Simulation summary

Calculations on Ruddlesden-Popper Sr2TiO4 (space group I4/mmm) (+1.2% shear strain between [110] and [001]) with WC yield a theoretical electronic band gap of 1.99 eV. Experimentally, unstrained Sr2TiO4 (I4/mmm) has a band gap of 3.25 eV (powder, photoelectrochemical photocurrent spectrum).